Computed values

- LuFe$_{2}$O$_{4}$ in R$\bar{3}$m, no. 166: PBEsol mean atomic volume 12 Å^3/atom [measured: volume 12.34 Å³/atom (diffraction)]
- gamma-Ni: optB86b-vdW mean atomic volume 11 Å^3/atom [measured: volume 10.94 Å³/atom (diffraction)]
- tetragonal Pt$_{2}$Si, on the r2SCAN structure: RPA cohesive energy per atom 5.87 eV per atom
- CsSmCdSe$_{3}$ in Cmcm, no. 63: optB86b-vdW mean atomic volume 32 Å^3/atom [measured: volume 31.66 Å³/atom (153 K, diffraction)]
- natrotantite (Na$_{2}$Ta$_{4}$O$_{11}$): r2SCANh ΔE$_{f}$ -3.0 eV per atom
- perovskite LaRhO$_{3}$, on the r2SCAN structure: G0W0 and the Bethe-Salpeter equation, for the lowest exciton, which may be dark or indirect theoretical optical gap E$_{opt}$ 1.45 eV [measured: band gap 1.35 eV]
- L12 TaRh$_{3}$ in Pm$\bar{3}$m, no. 221: r2SCAN-L total magnetic moment per atom 0.0 μB/atom
- B2 TlBr: optB86b-vdW B$_{0}$ 25 GPa [measured: bulk modulus 22.5 GPa (single crystal, 293 K, from single-crystal elastic constants)]